Calculated properties

Crystal & Space group & Case & Functional & Remark & Result & measured \\
\hline
AlSn₄ intermetallic & Ccce, No. 68 & (001) surface plane, 9.9 Å thin film & HSE06 & - & vacuum work function 4.23 eV & - \\
Mo₂CoRh₃Cu₂ intermetallic & C222, No. 21 & - & SevenNet-l3i5 (machine-learned potential) & - & atomic volume 13.5 Å^3/atom & - \\
LaGaOS₂ & Pbcm, No. 57 & O-site P (P_O), 1/8 substitution & r2SCAN0 & doubtful & calculated largest energy gap near the Fermi level 2.028 eV & undoped LaGaOS2 (Pbcm): band gap 3.0 eV (diffuse reflectance) \\
calcium arsenide CaAs₂ & Pnma, No. 62 & (010) surface plane, 9.4 Å thin film & PBEsol & - & γ_surf 0.64 J m⁻² & - \\